First-principles data

| formula | space group | system | theory | remark | result | lab value |
|---|---|---|---|---|---|---|
| Bi2TiAlO6 | P4/mmm | - | DFT-PBEsol | - | density of electronic states g(E) within roughly 0.2 eV on either side of the Fermi level 0.280 states/eV per atom | - |
| ZrMnSi | Pnma | no spin | DFT-PBEsol | doubtful | density of electronic states g(E) within roughly 0.4 eV on either side of the Fermi level 1.002 states/eV per atom | - |
| HgMnS2 | P3m1 | - | DFT (LDA) | not the ground state | mean atomic volume 22.4 Å³/atom | - |
| HfZrSnS6 | P3m1 | - | DFT-PBE | - | mean atomic volume 21.8 Å³/atom | - |
| C40 TaGe2 | - | -1.5% uniaxial strain along [0001] | DFT-PBEsol | - | mean atomic volume 15.7 Å³/atom | unstrained TaGe2 (P6222): volume 15.79 Å³/atom (diffraction) |
| AgLiZnS2 | I-4m2 | - | DFT-PBEsol | - | directionally averaged hole effective mass (harmonic mean) 0.498 m₀ | - |
| 2H-AlP | - | - | DFT-PBE | without LO-TO splitting | highest-frequency Γ mode without LO–TO splitting 425 cm⁻¹ | - |
| Hf2TaC2N | P-3m1 | - | DFT-PBEsol | - | formation energy from the elements -1.29 eV atom⁻¹ | - |
| WMoO6 | Pmm2 | -3% biaxial strain in the (001) plane | DFT-PBEsol | - | theoretical direct gap Eg,dir 0.764 eV | - |
| SrCaScIrO6 | F-43m | - | DFT-PBE | - | magnetic moment per atom 0.00 Bohr magnetons per atom | - |
| Al3As2Sb | P3m1 | - | SevenNet-0+D3(BJ) (machine-learned potential) | - | formation energy from the elements -0.30 eV atom⁻¹ | - |
| alpha-MnTe | - | -1.5% uniaxial strain along [0001] | DFT (LDA) | - | magnetic moment per atom 0.00 Bohr magnetons per atom | - |
| Al3GaO6 | R3 | - | PET-MAD-S 1.6 (machine-learned potential) | - | mean atomic volume 8.8 Å³/atom | - |
| Mn2SSe | P-6m2 | +2% uniaxial strain along [1-100] | DFT-PBE | - | largest atomic spin magnetic moment 3.622 μ_B | - |
| LiZnB2 | P-6m2 | at 4 GPa | DFT-PBE | - | lattice parameter along the a axis 3.813 angstrom; cell parameter along the c axis 3.191 angstrom; theoretical density 3.881 g/cm3; nearest-neighbor distance averaged over all atoms 1.899 angstrom; shortest Zn–X distance (X in the first shell) 2.202 angstrom; longest Zn bond length in the first coordination shell 2.202 angstrom | - |
| Bi5As3 | R3m | on the lattice of Sb5As3 | DFT-PBEsol | doubtful | density of electronic states g(E) within roughly 0.2 eV on either side of the Fermi level 0.127 states/eV per atom | - |
| Ba3ZrSn2O9 | P4/mmm | at 6 GPa | PET-OMat-S (machine-learned potential) | - | mean atomic volume 14.3 Å³/atom | - |
| K2Sr8Si3S5 | Fmm2 | - | rSCAN | - | theoretical band gap 0.00 eV | - |
| NbMoS3Se | P3m1 | at 1.5 GPa | PBE+D3(BJ) | - | mean atomic volume 18.0 Å³/atom | - |
| Ag2Ni3Sn2 | Cm | - | MACE-MPA-0 (machine-learned potential) | - | mean atomic volume 17.2 Å³/atom | - |
| HfTi3O8 | P-4m2 | - | GFN1-xTB (tight binding) | - | theoretical band gap 1.51 eV | - |
| cubic PbTiO3 | Pm-3m | started as Pmmm | DFT-PBE | - | theoretical direct gap Eg,dir 1.646 eV | - |
| MnS2 | R-3m | - | rev-vdW-DF2 | - | c-axis unscreened plasma energy 0.865 eV; direction-averaged ρλ 30.00 10⁻¹⁶ Ω m²; ab-plane ρ × λ 21.38 10⁻¹⁶ Ω m²; bulk resistivity × MFP, c direction 155.4 10⁻¹⁶ Ω m² | - |
| BiSbSe3 | - | 2D slab | HSE06@PBE | - | theoretical band gap 1.05 eV | - |
| Zr2NbWC4 | C2/m | -2.4% uniaxial strain along [100] | DFT-PBEsol | - | theoretical band gap 0.00 eV | - |
| CdZnAs4 | F222 | - | DFT-PBE | - | shear modulus (VRH average) 22.43 GPa; Hill Young's modulus EH 56.83 GPa; isotropic Poisson ratio (VRH) 0.267; longitudinal sound velocity vl (polycrystalline) 3.588 km s⁻¹; transverse sound velocity vt of the polycrystalline aggregate 2.023 km s⁻¹ | - |
| ScGe2SbSe5 | P3m1 | - | vdW-DF | - | mean atomic volume 27.0 Å³/atom | - |
| MgSn3O4 | Pm | - | PW91 | - | theoretical band gap 0.96 eV | - |
| HfZr2TiSi8 | Amm2 | - | DFT-PBEsol | - | density of electronic states g(E) within roughly 0.4 eV on either side of the Fermi level 0.259 states/eV per atom | - |
| GaY2BN4 | P3m1 | - | PET-OMAD-S (machine-learned potential) | - | lowest optical-branch frequency at the BZ center (negative for an imaginary mode) -312.4 cm⁻¹ | - |
| CdI2-type PtSe2 | - | - | DFT-r2SCAN | doubtful | mean magnitude of the group velocity on the Fermi surface 4.137 10⁵ m/s | - |
| Pd3AuInSn | P3m1 | - | RPBE | - | density of electronic states g(E) within roughly 0.2 eV on either side of the Fermi level 0.424 states/eV per atom | - |